DFT results

Experimentally, PtS (P42/mmc) has an optical gap of 0.8 eV (298 K). According to HSE06 hybrid DFT, PtS in P42/mmc has a calculated E_gap of 1.6 eV.
According to HSE06 hybrid DFT, SmNi2P2 (samarium nickel phosphide) in Fmmm has a volume per atom of 14 Å3/atom.
According to PET-OMat-S (machine-learned potential), intermetallic HfAu4 in I4/m (-0.5% uniaxial strain along [001]) has a volume per atom of 18 Å3/atom.
At the optB86b-vdW level, Cu3Au-type Pt3In shows a D(E) averaged from about 0.2 eV below to about 0.2 eV above EF of 0.769 states/eV per atom and an average electron speed at the Fermi level of 3.917 10⁵ m/s.
According to MACE-MPA-0+D3(BJ) (machine-learned potential), Cu2CdGeTe4 in I-42m (at 1 GPa) has a minimum optical phonon frequency ω_min at the Γ point (imaginary modes negative) of 36.05 cm⁻¹.
According to r2SCAN meta-GGA, IrNi2ZnB (iridium nickel zinc boride) in P4/mmm has a volume per atom of 12 Å3/atom.
At the AM05 level, ZnHfN2 in R-3m (remark: without LO-TO splitting) shows a top zone-centre optical mode of 811 cm⁻¹.
When Ag3O (P-31m) is measured, the volume is 15.16 Å³/atom (diffraction). At the r2SCAN meta-GGA level, Ag3O (silver oxide) in P-31m shows a volume per atom of 15 Å3/atom.
At the PET-MAD-S 1.6 (machine-learned potential) level, BaInSb (barium indium antimonide) in P3m1 shows a minimum optical phonon frequency ω_min at the Γ point (imaginary modes negative) of 86.69 cm⁻¹.
At the HSE06+BSE level, RbCsMgBrCl3 in I4mm (+3% biaxial strain in the (001) plane) shows an exciton binding energy (lowest direct state) of 0.941 eV, an excitation energy of the lowest-lying bright excitonic state of 4.798 eV and a refractive index at λ = 589 nm from the Bethe–Salpeter equation of 1.801.
According to DFT (PBEsol), KLiCdO2 (potassium lithium cadmium oxide) in C2/m has a Debye temperature from elastic wave velocities of 295.2 K.
According to rev-vdW-DF2, Y4Si3Ge in Cm has a D(E) averaged from about 0.4 eV below to about 0.4 eV above EF of 0.542 states/eV per atom.